When ordered W0.5Mo0.5Te2 (P-6m2, no. 187) (+1% biaxial strain in the (0001) plane) is calculated with rev-vdW-DF2, the cell parameter a is 3.570 Å, the lattice constant c is 14.02 Å, the theoretical density is 8.482 g/cm3, the mean NN distance is 2.740 Å, the shortest Te–neighbor distance in the first coordination shell is 2.738 Å and the longest Te bond length in the first coordination shell is 2.743 Å.
We ran DFT-PBE on Ni2GeSi (Pmc21) (+3% uniaxial strain along [001]) and found that its cell parameter a is 3.349 Å, its unit cell dimension b is 5.736 Å, its lattice constant c is 5.452 Å, its theoretical density is 6.916 g/cm3, its mean NN distance is 2.331 Å and its shortest Si–neighbor distance in the first coordination shell is 2.303 Å.
When Al (Fm-3m) is calculated with PBE+D3, the V/N is 16.0 Å3/atom. Experimentally, it has a volume of 16.60 Å³/atom (diffraction).
When GdCu8As2P3 (Pmmn) is calculated with PBE+U, the magnetization M is 0.50 μ_B/atom.
When GeSi3C3Sn (R3m, no. 160) is calculated with DFT-PBEsol, the V/N is 13.9 Å3/atom.
We ran DFT-PBEsol on BaSbCl (Cc) (+0.5% uniaxial strain along [010]) (remark: without LO-TO splitting) and found that its highest optical phonon frequency at Γ is 160 1/cm.
We ran DFT-PBEsol on AlInSrO4 (R3m, no. 160) (on the lattice of CaInAlO4) and found that its mean NN distance is 1.984 Å and its mean distance between the strontium site and the 4 closest atoms is 2.231 Å.
When K2O6BrCl (R3m, no. 160) (+1.2% uniaxial strain along [1-100]) is calculated with DFT (LDA), the mh* (harmonic average over directions) is 2.294 mₑ.
We ran PBE+D3(BJ) on ordered In0.5Ga0.5S (P-3m1, no. 164) (on the lattice of InGaSe2) and found that its minimum optical phonon frequency ω_min at the Γ point (imaginary modes negative) is 14.49 1/cm.
When hexagonal cadmium selenide (+3% uniaxial strain along [0001]) is calculated with DFT-PBEsol, the strain energy is 4.373 meV atom⁻¹ and the uniaxial tensile stress (negative in compression) is 1.828 GPa.
When titanium dioxide (TiO2) (P3_121, no. 152) is calculated with rigid-ion Morse (force field), the V/N is 19.2 Å3/atom. As measured, TiO2 (P42/mnm) has a volume of 10.39 Å³/atom (300 K, diffraction).
We ran PW91 on a two-dimensional (2D) nanosheet of calcium iodide (CaI2) and found that its ionization potential (IP) is 6.79 eV.
When GeC (Cm) is calculated with WC, the V/N is 12.4 Å3/atom.
We ran PBE0 on ordered Si0.5Ge0.5 (R3m, no. 160) (+1% biaxial strain in the (0001) plane) and found that its computed smallest direct gap is 1.631 eV.
When a two-dimensional (2D) nanosheet of SnTaS3Se (+1% biaxial strain in its plane) is calculated with DFT-PBEsol, the vacuum work function is 5.39 eV.
When vanadium dioxide (VO2) (Fm-3m, no. 225) is calculated with SCAN, the magnetization M is 0.33 μ_B/atom.